First-principles data

FeCo2Pd (space group P4mm), +3.6% biaxial strain in the (110) plane
functional: EAM (force field)
atomic volume: 13 Å³/atom

Zn5Sn (space group R32)
functional: GGA-PBE
atomic volume: 19 Å³/atom

hexagonal niobium disilicide
functional: GGA-PBE
atomic volume: 15 Å³/atom
lab value: volume = 14.60 Å³/atom (diffraction)

cubic AlNi2Ti (space group Fm-3m)
functional: GGA-PBEsol
atomic volume: 12 Å³/atom

rhombohedral VGaGe2 (space group R3m), at a pressure of 1 GPa
functional: PBE+D3(BJ)
atomic volume: 16 Å³/atom

orthorhombic Sn3CuAu2 (space group Cmc21), (001) plane strained biaxially by +1%
functional: GGA-PBE
atomic volume: 23 Å³/atom

rhombohedral SnCuLa2O6 (space group R-3)
functional: SevenNet-l3i5 (machine-learned potential)
atomic volume: 13 Å³/atom

SC16 gallium arsenide (space group Pa-3)
functional: GGA-PBE
atomic volume: 22 Å³/atom
lab value: GaAs (F-43m): volume = 22.59 Å³/atom (diffraction)

LiAg2Ga (space group Fm-3m)
functional: PET-MAD-S 1.6 (machine-learned potential)
atomic volume: 16 Å³/atom

orthorhombic AlB3N3P (space group Imm2), at a pressure of 1.5 GPa
functional: rev-vdW-DF2
atomic volume: 11 Å³/atom

orthorhombic ordered W1.5Mo1.5BP (space group Amm2), (001) plane strained biaxially by -1%
functional: LDA
atomic volume: 12 Å³/atom

trigonal BeCdSSe (space group P3m1)
functional: RPBE+U
atomic volume: 22 Å³/atom